DFT results

| crystal | space group | case | method | remark | result | experiment |
|---|---|---|---|---|---|---|
| FeCu2Ga | Fm-3m | 6 GPa | r²SCAN | - | lattice constant a 5.766 Å; density 8.753 g/cm³; mean distance to the nearest neighbour 2.497 Å; mean distance from the Cu site to its 8 nearest neighbours 2.497 Å | - |
| Pd6AuAg | P4/mmm | at the lattice parameters of Pd6AuCu | r²SCAN | - | bulk modulus 214 GPa | - |
| EuCu2Si2 | I4/mmm | - | GGA-PBEsol | - | lattice constant a 4.024 Å; lattice constant c 9.828 Å; density 6.996 g/cm³; mean distance to the nearest neighbour 2.517 Å; shortest distance from Cu to its first shell of neighbours 2.380 Å; longest distance from Cu to its first shell of neighbours 2.380 Å | a = 4.055, c = 9.918 Å (ThCr2Si2 type, powder, 300 K, X-ray diffraction) |
| Y3Te2Se2 | C2/m | - | LDA | doubtful: it includes the strain energy of another functional's geometry | formation energy -1.7 eV/atom | - |
| MnFe2Si3 | Cmmm | - | PBEsol+SOC | - | density of states within about 0.2 eV of the Fermi level 0.564 states/eV per atom; largest spin moment on one atom 1.579 μB; largest orbital moment on one atom, in size 0.030 μB | - |
| LaCr2Si2 | I4/mmm | - | r²SCAN | - | volume 19 Å³/atom | - |
| Sc2Cr2CSi2 | C2/m | - | SevenNet-l3i5 (machine-learned potential) | doubtful: it relaxed to a cell whose proportions differ from the given one's by over 8% | shear modulus (Hill average) 59.70 GPa; Young's modulus (Hill average) 159.7 GPa; Poisson's ratio (Hill average) 0.338; longitudinal speed of sound in a polycrystal 7.420 km/s; transverse speed of sound in a polycrystal 3.672 km/s; elastic Debye temperature 508.6 K | - |
| Bi2SO6 | Cmce | - | MACE-MPA-0 (machine-learned potential) | - | formation energy -1.1 eV/atom | - |
| Ta7Ge | I4/mmm | - | PET-OMat-S (machine-learned potential) | - | volume 18 Å³/atom | - |
| ordered CoIr2Ga0.5Al0.5 | P4/mmm | - | r2SCAN+rVV10 | - | density of states within about 0.2 eV of the Fermi level 0.391 states/eV per atom; spin polarisation near the Fermi level -27.02 %; shear modulus (Hill average) 106.3 GPa; Young's modulus (Hill average) 281.1 GPa; elastic constant C11 444.7 GPa; elastic constant C12 136.5 GPa | - |
| MoPtB2 | Pnma | - | GGA-PBEsol | - | volume 11 Å³/atom | - |
| ScTiHf2Pd12 | I4/mmm | uniaxial strain ε = -1% along [100] | GGA-PBEsol | - | volume 15 Å³/atom | - |
| SnCd5Se3TeS2 | Cm | - | r²SCAN | - | volume 24 Å³/atom | - |
| As2NbTe3 | P-3m1 | - | HSE06 | - | computed band gap 0.0 eV | - |
| ordered NaTaSe1.5S0.5 | P3m1 | (0001) biaxial strain, ε = +2% | HSE06 | - | electron effective mass 0.51 m_e | - |
| calcium copper oxychloride (Ca2CuO2Cl2) | I4/mmm | - | r²SCAN | - | volume 16 Å³/atom | volume = 15.99 Å³/atom (diffraction) |
| Ge2SSeTe2 | P2 | on the lattice of Sn2SSeTe2 | r²SCAN | - | onset of strong absorption (10 per μm) 1.084 eV; reflectance at 589 nm 46.86 %; refractive index at 589 nm 3.005; extinction coefficient at 589 nm 2.565; refractive index at 193 nm 1.486; extinction coefficient at 193 nm 1.784 | - |
| Na2YSbTe4 | P2/m | - | vdW-DF-C09 | - | electron effective mass 0.18 m_e | - |
| CoCrF6 | R-3 | - | SOGGA11 | - | magnetic moment 0.1 μB/atom | - |
| Ag2AuAl | P4/mmm | - | PET-OMAD-S (machine-learned potential) | - | elastic constant C44 36.11 GPa; Poisson's ratio (Hill average) 0.383; longitudinal speed of sound in a polycrystal 3.783 km/s; transverse speed of sound in a polycrystal 1.649 km/s; elastic Debye temperature 218.7 K | - |
| HfIr2Cu | P4/mmm | - | LDA | - | formation energy -0.6 eV/atom | - |
| TiW5 | C2/m | - | PET-OMAD-S (machine-learned potential) | - | shear modulus (Hill average) 98.36 GPa; Young's modulus (Hill average) 261.4 GPa; Poisson's ratio (Hill average) 0.329; longitudinal speed of sound in a polycrystal 4.745 km/s; transverse speed of sound in a polycrystal 2.397 km/s; elastic Debye temperature 320.0 K | - |
| PbZrO3 | R-3 | - | r²SCAN | - | computed band gap 3.3 eV | - |
| AgGa6Sn | Cmmm | P4/mmm ordering | GGA-PBEsol | - | density of states within about 0.4 eV of the Fermi level 0.374 states/eV per atom | - |
| Fe3Pd8 | C2/m | - | HSE06 | - | formation energy -0.4 eV/atom | - |
| Ta2Mo5 | C2/m | - | GGA-PBEsol | - | density of states within about 0.2 eV of the Fermi level 0.491 states/eV per atom | - |
| cesium oxide (Cs2O) | R-3m | - | GGA-PBEsol | - | computed band gap 0.9 eV | Cs2O (phase not stated): band gap = 2.0 eV (film, n-doped surface layer) |
| C14H4Te12 | P-1 | 4.5 GPa | r2SCAN+D3(BJ) | - | computed band gap 0.0 eV | - |
| Rb2CuMnCl6 | P-3m1 | - | PBEsol+SOC | - | magnetic moment 0.4 μB/atom | - |
| LaAu2SbAs | P4/nmm | - | HSE06 | - | volume 24 Å³/atom | - |
| CoPt4Ni3Si4 | Pm | (001) biaxial strain, ε = +3% | r²SCAN | - | volume 13 Å³/atom | - |
| MnGe3S4 | Pmmm | - | MACE-MPA-0 (machine-learned potential) | not the ground state; without LO-TO splitting | highest zone-center phonon 240 cm-1 | - |